Compound, Symmetry, Method, Result, experiment
BaTa6O16, Amm2, HSE06, computed direct gap Eg^dir 4.46 eV; computed energy gap including spin-orbit interaction 3.72 eV; computed minimum direct band gap with spin-orbit coupling 4.44 eV, -
ZnSiP, Cm, HSE06, computed direct gap Eg^dir 0.66 eV; computed energy gap including spin-orbit interaction 0.17 eV; computed minimum direct band gap with spin-orbit coupling 0.66 eV, -
TlBiS2, R-3m, GW (G0W0 from r2SCAN), computed direct gap Eg^dir 0.93 eV; QP weight at the VBM 0.76; Z_CBM 0.79; computed energy gap including spin-orbit interaction 0.40 eV; computed minimum direct band gap with spin-orbit coupling 0.40 eV, band gap 0.4 eV
K3GdV2O8, P21/m, HSE06, computed direct gap Eg^dir 5.29 eV, -
K2NaInI4, P2/m, HSE06, computed direct gap Eg^dir 3.52 eV; computed energy gap including spin-orbit interaction 3.32 eV; computed minimum direct band gap with spin-orbit coupling 3.44 eV, -
K3InC12O12F18, P-3, HSE06, computed direct gap Eg^dir 6.87 eV; computed energy gap including spin-orbit interaction 6.87 eV, -
KGdS2, R-3m, HSE06, computed direct gap Eg^dir 3.24 eV, "KGdS2 (R-3m): band gap 3.76 eV (doped, band edge in photoluminescence excitation)"
Ag2SiAs2, I-42d, HSE06, computed direct gap Eg^dir 0.56 eV; computed energy gap including spin-orbit interaction 0.55 eV, -
Li2HfZrPt2Ga2, P-4m2, HSE06, computed direct gap Eg^dir 2.09 eV; computed energy gap including spin-orbit interaction 1.75 eV; computed minimum direct band gap with spin-orbit coupling 2.03 eV, -
KCa2Cd2Sb3, Pnma, HSE06, computed direct gap Eg^dir 0.55 eV; computed energy gap including spin-orbit interaction 0.33 eV; computed minimum direct band gap with spin-orbit coupling 0.33 eV, -
Cs2SrGeCl6, Fm-3m, HSE06, computed direct gap Eg^dir 4.66 eV; computed energy gap including spin-orbit interaction 4.64 eV, -
BiNb3(PO4)6, R3, r²SCAN, computed direct gap Eg^dir 2.88 eV; computed energy gap including spin-orbit interaction 2.84 eV, -